C2N2Se2 (P212121): theory against experiment

### Volume
| source | value | notes |
|---|---|---|
| measured | 21.17 Å³/atom | 125 K, diffraction |
| rev-vdW-DF2 | 20.25 Å³/atom | calculated |
| PET-OMat-S+D3(BJ) (machine-learned potential) | 20.27 Å³/atom | calculated |
| r2SCAN+rVV10 | 20.2 Å³/atom | calculated |